DFT results

hexagonal InGaAlAs3 (space group P6_3mc), (10-10) surface, 3.5 Å film by HSE06@PBE → computed band-gap energy 2.30 eV
NaCuCl2 (space group P3m1) by DFT-HSE06 → computed band-gap energy 2.81 eV
zinc-blende AlP (space group F-43m) by GW (G0W0 from PBE) → computed band-gap energy 2.40 eV [experimental value: band gap = 2.45 eV (zincblende, 298 K, indirect)]
ThCd2 (space group P6/mmm), (11-20) surface, 7.5 Å film by DFT-r2SCAN → computed band-gap energy 0.00 eV
C49 HfSi2 (space group Cmcm), (110) surface, 14.3 Å film by DFT-r2SCAN → computed band-gap energy 0.00 eV [experimental value: bulk HfSi2 (Cmcm): band gap = 0 eV (metallic, no gap)]
Ga3P2As (space group P3m1), (11-20) surface, 5.8 Å film by WC → computed band-gap energy 0.31 eV
Hf2ZrCN2 (space group Imm2), (010) surface, 6.9 Å film by DFT-PBE → computed band-gap energy 0.00 eV
chalcopyrite CuInS2 by DFT-PBE → computed band-gap energy 0.00 eV [experimental value: band gap = 1.53 eV (chalcopyrite, single crystal, 300 K, spectroscopic ellipsometry)]
rutile-type SiO2, (100) surface, 10.6 Å film by DFT-PBE → computed band-gap energy 4.55 eV [experimental value: bulk SiO2 (P42/mnm): optical gap = 8.75 eV (single crystal, 290 K, optical absorption threshold)]
Si3H, atomically thin sheet, with F for the outermost H by DFT-HSE06 → computed band-gap energy 1.58 eV
GeSb2Se2Te2 (space group R3m), sheet, 2 layers by DFT-HSE06 (remark: doubtful: the gap is so narrow that the bands may be crossed or inverted) → computed band-gap energy 0.09 eV
orthorhombic In2Te5 (space group Cmc2_1) by HSE06@PBE → computed band-gap energy 1.07 eV
YInN2 (space group I41/amd) by DFT-HSE06 → computed band-gap energy 2.29 eV
tetragonal Li2TaNbO6 (space group I4mm) by PBE0@PBE → computed band-gap energy 4.58 eV
triclinic ordered Hf0.25Zr0.75S2 (space group P1) by DFT-PBE → computed band-gap energy 0.88 eV
orthorhombic Si2P2O (space group Cmc2_1), (010) surface, 12.7 Å film by DFT-PBEsol → computed band-gap energy 0.98 eV
TaNbAsP (space group Pc), (010) surface, 14.5 Å film by DFT-r2SCAN (remark: doubtful: the gap is so narrow that the bands may be crossed or inverted) → computed band-gap energy 0.09 eV
rhombohedral ordered GaTe0.5Se0.5 (space group R3m), atomically thin sheet, 2 layers by PBE0@PBE → computed band-gap energy 2.25 eV [experimental value: GaTe0.5Se0.5 (alloy, monoclinic, C2/m): band gap = 1.8 eV (nanostructure, photoluminescence)]
orthorhombic NbW2Mo2 (space group Fmmm), (010) surface, 6.7 Å film by DFT-PBE → computed band-gap energy 0.00 eV
beta-GaSe, atomically thin sheet, 4 layers by DFT-HSE06 → computed band-gap energy 1.98 eV [experimental value: GaSe (P63/mmc): band gap = 3.5 eV (film, doped, 1 layer, 77 K, scanning tunnelling spectroscopy)]
chalcopyrite CuGaSe2 (space group I-42d), (110) surface, 6.0 Å film by r²SCAN+D3(BJ) → computed band-gap energy 0.94 eV [experimental value: bulk CuGaSe2 (I-42d): band gap = 1.68 eV (bulk)]
monoclinic MoP4 (space group C2/c) by DFT-PBEsol → computed band-gap energy 0.00 eV
MoWCr2Si8 (space group P-1) by DFT-PBEsol → computed band-gap energy 0.00 eV
monoclinic Ge3STe2 (space group Cm), (010) surface, 6.1 Å film by DFT-PBE → computed band-gap energy 0.52 eV